Computed values

* half-Heusler lithium zinc arsenide (F$\bar{4}$3m), P = 16 GPa: PBEsol+U theoretical lowest direct bandgap 1.981 eV [experiment: LiZnAs (F-43m) at ambient pressure: band gap 1.5 eV (direct)]
* Al$_{3}$SbAs$_{2}$ (I$\bar{4}$m2): HSE06@PBE theoretical lowest direct bandgap 1.883 eV
* ordered Sc$_{0.5}$Al$_{0.5}$N (P4/mmm), -1.5% axial strain along [110] at fixed cross-section: GLLB-SC theoretical lowest direct bandgap 2.153 eV
* wurtzite gallium mononitride, P = 12 GPa: GGA-PBE theoretical lowest direct bandgap 2.318 eV [experiment: GaN (hexagonal, P63mc) at ambient pressure: band gap 3.4 eV]
* wurtzite beryllium monoxide: GW (G0W0@PBE) theoretical lowest direct bandgap 10.48 eV [experiment: band gap 10.6 eV (wurtzite)]
* ZrO$_{2}$ (zirconium(IV) oxide) (P4$_{2}$/nmc): DFT-LDA theoretical lowest direct bandgap 4.013 eV [experiment: ZrO2 (tetragonal, P42/nmc): smallest direct gap 5.87 eV (film, nanostructure, 5 nm layers in Al2O3 nanolaminate, Al2O3 absorption subtracted, optical transmission and reflection)]
* löllingite (iron diarsenide): HSE06 hybrid DFT theoretical lowest direct bandgap 1.624 eV
* layered LiCoO2 (R-3m), at 10 GPa: GGA-PBE theoretical lowest direct bandgap 1.135 eV
* cubic caesium potassium antimonide, P = 4.5 GPa: HSE06 hybrid DFT theoretical lowest direct bandgap 1.942 eV [experiment: CsK2Sb (cubic, AlCu2Mn type, Fm-3m): band gap 1.0 eV (p-type)]
* LiPF6 (R-3): HSE06@PBE theoretical lowest direct bandgap 10.44 eV
* cristobalite-type BPO4 (I-4), +3% biaxial strain in the (100) plane, other dimensions held: GGA-PBE theoretical lowest direct bandgap 7.147 eV
* magnesium zinc oxide MgZn$_{2}$O$_{3}$ (I$\bar{4}$m2): HSE06@PBE theoretical lowest direct bandgap 3.245 eV [experiment: MgZn2O3 (alloy, P63mc): band gap 3.99 eV (film, optical transmission)]
* zinc-blende aluminium arsenide (F$\bar{4}$3m), +1.6% [001] uniaxial strain: revPBE theoretical lowest direct bandgap 1.648 eV [experiment: unstrained AlAs (zincblende, F-43m): smallest direct gap 3.02 eV (300 K)]
* GaBP$_{2}$ (P$\bar{4}$m2), biaxially strained by +1% in the (001) plane: AM05 theoretical lowest direct bandgap 0.666 eV
* potassium beryllium antimonide K$_{4}$BeSb$_{2}$ (R$\bar{3}$m): HSE06@PBE theoretical lowest direct bandgap 1.683 eV
* ScAl2N3 (P3m1): LDA (VWN) theoretical lowest direct bandgap 2.984 eV